Simulation summary

Experimentally, SbF3 (Ama2) has an optical gap of 4.3 eV (UV-vis-NIR absorption edge). HSE06 predicts that antimony(III) fluoride [Pnma] has a calculated energy gap of 6.30 eV.
r²SCAN predicts that tantalum oxyphosphate [Ama2] has a clamped-ion dielectric permittivity ε(∞) of 3.83, a frequency of the lowest Γ-point optical mode of 28 cm⁻¹, a maximum phonon frequency ω_max at Γ (with NAC) of 1235 cm⁻¹ and an average frequency of the IR-active modes of 262 cm⁻¹.
r2SCAN+D4 gives ZrTeSe [P3m1] a R at 633 nm of 52 % and a planar-surface α_s of 58 %.
r2SCAN, at 0 K, by one route predicts that sodium hexafluoroyttrate [Pna21] has a spontaneous polarization P_s of 39.9 μC/cm².
r²SCAN gives Y5Ru2Ge [I4/mcm] a magnetic moment per atom of 0.00 μB/atom.
r2SCAN+rVV10 gives Re2Sc5C7 [Cmmm] a magnetic moment per atom of 0.00 μB/atom.
DD-RSH-CAM with spin-orbit coupling gives CdHg2Cl4 [C2/m] a calculated energy gap of 4.91 eV.
r²SCAN predicts that Os7Tc2C [P-6m2] has a magnetic moment per atom of 0.00 μB/atom.
PBEsol predicts that InAuBa6N2 [Cm] has a calculated density of 5.88 g/cm3 and a DOS at the Fermi level of 0.73 per eV per atom.
r²SCAN predicts that Pd2CaB2C [I4/mmm] has a calculated density of 6.20 g/cm3, a cohesive energy of 5.51 eV per atom and a DOS at the Fermi level of 0.199 per eV per atom.
r2SCAN+rVV10 gives Bi2O5Te [Cmc21] a frequency of the lowest Γ-point optical mode of 35 cm⁻¹ and a maximum phonon frequency ω_max at Γ (with NAC) of 733 cm⁻¹.
Measurements on ThSiO4 (I41/amd) find a density of 6.7 g/cm³ (thorite). r²SCAN gives thorium orthosilicate [I41/amd] a calculated density of 6.65 g/cm3, a formation energy with respect to competing phases of -20 meV per atom and a cohesive energy of 7.26 eV per atom.
HSE06 gives RbInH4 [I41/a] a calculated direct band gap of 5.47 eV.
In experiments on CsTaB2O6 (Pmn21), the volume is 14.41 Å³/atom (diffraction). HSE06 gives CsTaB2O6 [Cm] a cell volume per atom of 14.7 Å3/atom.
r²SCAN predicts that calcite-type aluminum orthoborate has a clamped-ion dielectric permittivity ε(∞) of 3.04, a minimum optical vibrational frequency of 322 cm⁻¹, a maximum phonon frequency ω_max at Γ (with NAC) of 1452 cm⁻¹ and a Pekar factor 1/ε_∞ − 1/ε_0 of 0.207.
r²SCAN gives Ag3KO2 [Ibam] a calculated Kane parameter E_p for the transition across the lowest direct bandgap of 0.00 eV.
PBE, from the Fermi surface gives Ni2MgY2 [Cmmm] a mean plasma frequency of 3.76 eV.
the learned potential PET-MAD, at its own relaxed structure and not DFT's gives Be5B [P63/mmc] a volume V after geometry optimisation with a machine-learned force field of 7.34 Å3/atom, a MLIP formation energy (MLIP-relaxed structures) of 0.088 eV per atom and a ΔE_MLIP vs. competing phases (all phases MLIP-relaxed) of 108 meV per atom.
r²SCAN gives VLi5B4 [R-3m] an electrical resistivity of a square nanowire 8 nm wide at 300 K (r2SCAN) of 16.6 μΩ·cm.
r2SCAN+rVV10 predicts that AgRb2SbCl6 [I4/m] has a magnetic moment per atom of 0.00 μB/atom.
PBEsol, Reuss's bound at 300 K gives filled skutterudite Os4LaSb12 a bulk modulus in the Reuss approximation at 300 K calculated with the PBEsol functional of 108.1 GPa.
the Bethe-Salpeter equation (on r2SCAN's bands, from HSE06's gap) predicts that KInZrBr6 [R3] (gap: HSE06) has a first bright exciton energy (based on the HSE06 gap) of 2.42 eV.
r2SCAN+rVV10 predicts that CuCdSb [F-43m] has a magnetic moment per atom of 0.00 μB/atom.
HSE06 predicts that KNO [C2/m] has a calculated energy gap of 3.87 eV.
PBEsol gives Rh3ThB [Pm-3m] an electron-phonon resistivity ρ_e-ph at 300 K in the lowest-resistivity direction (SOC included) of 14.18 μΩ·cm, a ρ_max/ρ_min over crystal directions (SOC included) of 1, a Ziman resistivity ρ_e-ph at T = 77 K with spin-orbit coupling (SOC) of 2.30 μΩ·cm, a temperature coefficient of the phonon-limited resistivity at 300 K with spin-orbit coupling of 0.376 % per K, a Drude relaxation time at 300 K with spin-orbit coupling of 71.7 fs and a PBEsol+SOC intraband plasma frequency of 2.19 eV.
Boltzmann equation in PET-MAD (on a structure that the potential relaxed and DFT didn't) predicts that LuAuO2 [P63/mmc] (temperature: 300) has a MLIP-BTE ⟨κ_lat⟩ at 300 K of 16.10 W/(m K), a lattice thermal conductivity along the most conductive direction at 300 K from the Boltzmann transport equation with a machine-learned potential of 20.10 W/(m K), a phonon thermal conductivity κ_ph in the direction where it is lowest, from the Boltzmann equation with an ML potential at 300 K of 14.1 W/(m K), a lattice thermal conductivity anisotropy ratio κ_max/κ_min at 300 K (BTE, machine-learned potential) of 1.43, a κ_L,avg (300 K, isotopically pure, BTE, MLIP) of 16.20 W/(m K) and a MLIP-predicted mean relative line width of the phonon modes at 300 K from the Peierls-Boltzmann equation of 1.2 %.
PBEsol, from the optical spectrum gives CaCu2Si [P63/mmc] (wavelength: 555, thickness: 10) an ω_p,intra of 5.53 eV.
r2SCAN+rVV10 predicts that VKBr6 [R-3] has a cell volume per atom of 28.6 Å3/atom.
r²SCAN predicts that CuLa2 [I4/mcm] has a formation energy of -0.05 eV per atom.
r²SCAN predicts that LaRuGeSi2 [I4mm] has a calculated density of 6.55 g/cm3, a formation energy with respect to competing phases of 43 meV per atom, a cohesive energy of 5.40 eV per atom and a DOS at the Fermi level of 0.38 per eV per atom.
r²SCAN gives CaHg2 [P6/mmm] a cell volume per atom of 25.2 Å3/atom.
Measurements on Bi2Te2S (R-3m) find a density of 7.3 g/cm³ (tetradymite, natural mineral). r2SCAN+rVV10 gives tetradymite (Bi2Te2S) [R-3m] a calculated density of 7.33 g/cm3, a formation energy with respect to competing phases of -11 meV per atom and a cohesive energy of 2.98 eV per atom.